r2SCAN predicts that W3NP (I4/mcm, No. 140) has a volume of 13 Å³ per atom. HSE06 predicts that Au6In2Ag (C2/m) has a volume of 19 Å³ per atom. PBEsol+D3(BJ)-ATM predicts that KCN (Cc, No. 9) (pressure: 2 GPa) has a volume of 19 Å³ per atom. As measured, GeP (C2/m) has a volume of 20.75 Å³/atom (90 K, diffraction). BEEF-vdW predicts that GeP (P-3m1, No. 164) (remark: doubtful: it relaxed to a cell whose proportions differ from the given one's by over 8%) has a volume of 24 Å³ per atom. PBEsol gives ordered ZnS0.4Se0.2Te0.4 (Cm, No. 8) a volume of 23 Å³ per atom. PET-OMat-S (machine-learned potential) gives LiMgLa2Ir2Si4 (C222, No. 21) a volume of 18 Å³ per atom. AM05 gives KBaBi (P-62m, No. 189) a volume of 42 Å³ per atom. r2SCAN gives Rb3RhH6 (Fm-3m, No. 225) (pressure: 3 GPa) a volume of 15 Å³ per atom.